Computed values

crystal; space group; system; measured; functional; remark; result
ordered Mo0.5W2.5Al4; Cmmm; -; -; DFT-PBEsol; -; mean atomic volume 15.2 A^3/atom
MgScPtAu; F-43m; (110) surface, 11.5 Å film; -; DFT-PBEsol; -; γ_surf 1.26 J m-2
ZrSn2O6; P-31m; neutral Sn vacancy, 27-atom cell, from the pure elements; -; DFT (LDA); doubtful: it includes the strain energy of another functional's geometry; energy of formation 11.12 eV
Na3Sr3Sb2Bi; P-62m; -; -; hybrid DFT (HSE06); -; CBM effective mass 0.11 m_e
Ag4CuNi4; C2/m; -; -; DFT (r2SCAN); -; "mean density of states in a window of roughly ±0.4 eV centred on E_F 0.683 states/eV per atom; spin polarisation in the vicinity of the Fermi level -55.22 %; maximum site-projected spin moment 0.665 Bohr magnetons; mixing energy relative to Ag4Cu5 and Ag4Ni5 in the C2/m structure 12.90 meV per atom"
Pd5Si; Cmcm; v_Si⁰, Si-rich case, periodic cell with 36 atoms; -; DFT (r2SCAN); -; energy of formation 2.34 eV
FePt2; -; (10-10) slab, ca. 13 Å thick, outermost iron exchanged for ruthenium; -; DFT (r2SCAN); -; net magnetization 1.17 Bohr magnetons per atom
MoFePtNi; -; (100) slab, ca. 7 Å thick, outermost iron exchanged for manganese; -; optPBE-vdW; doubtful; vacuum work function 4.74 eV
PdAu3In2; C2/m; (100) face, t_film = 5.9 Å; -; DFT (r2SCAN); doubtful: it includes the strain energy of another functional's geometry; γ_surf 0.87 J m-2
distrontium stannate; Cmce; Nb_Sn, 1 out of 4; undoped Sr2SnO4 (Cmce): optical gap = 4.6 eV (roughly, at an unstated temperature, by optical absorption); hybrid DFT (HSE06); -; "calculated maximum gap around the Fermi energy 3.510 eV; calculated energy of the lowest unoccupied state relative to the highest occupied state 1.400 eV; total spin magnetic moment of the cell 1 Bohr magnetons; maximum site-projected spin moment 0.750 Bohr magnetons"
Na2Ga2GeS6; Fdd2; neutral Ga vacancy, 44-atom cell; undoped Na2Ga2GeS6 (Fdd2): band gap = 3.1 eV; DFT (LDA); doubtful; calculated maximum gap around the Fermi energy 1.072 eV
ScB4; P4/mbm; (100) face, t_film = 10.4 Å; -; DFT (r2SCAN); -; vacuum work function 4.22 eV
Ag3Al7; C2/m; (110) face, t_film = 8.7 Å; -; DFT-PBEsol; -; vacuum work function 4.14 eV
Mo2CrRuN4; P3m1; -; -; hybrid DFT (HSE06); -; calculated VBM–CBM gap 0.00 eV
ordered In0.25Al0.75P; P-4m2; -; -; DD-RSH-CAM; -; "calculated maximum gap around the Fermi energy 2.347 eV; calculated energy of the lowest unoccupied state relative to the highest occupied state 2.347 eV"
SrCaCo4Ga2B2; C2; -; -; hybrid DFT (HSE06); doubtful: it includes the strain energy of another functional's geometry; mixing energy relative to SrCaCo4Ga4 and SrCaCo4B4 in the F222 structure 109.3 meV per atom
MgVO3; Cmcm; Bi_V, 1 out of 8; -; DD-PBE0; -; "calculated energy of the lowest unoccupied state relative to the highest occupied state 3.738 eV; total spin magnetic moment of the cell 6 Bohr magnetons; maximum site-projected spin moment 0.807 Bohr magnetons"
ordered BaS0.8Te0.2; I4/m; -; -; PBE0; -; calculated VBM–CBM gap 3.44 eV
SrMnSi; -; (100) slab, approximately 10 Å thick, indexed in the ordered unit cell, with La on the outermost Sr sites; -; DFT-PBEsol; doubtful; net magnetization 0.34 Bohr magnetons per atom
RbLiWO4; I-4; (100) face, t_film = 11.5 Å; -; r²SCAN+D3(BJ); -; γ_surf 0.41 J m-2
AgCuInGaSe4; I-4; Cd substituting for Cu, 1 in 4; -; DFT (r2SCAN); -; "unit-cell parameter a 5.964 Å; unit-cell parameter c 11.48 Å; mean dopant–neighbour distance over the 4 closest atoms 2.654 Å; atomic volume change ΔΩ/Ω_0 3.253 %"
HfPt4S4Se6; C2/m; -; -; HSE06+D3(BJ); -; calculated E_g (direct) 1.189 eV
Ni4Fe4CoPd5; Pm; -; -; hybrid DFT (HSE06); -; net magnetization 1.43 Bohr magnetons per atom
Ba6Os2N6O; R-3; -; -; hybrid DFT (HSE06); -; "mean density of states in a window of roughly ±0.4 eV centred on E_F 0.266 states/eV per atom; spin polarisation in the vicinity of the Fermi level 79.74 %"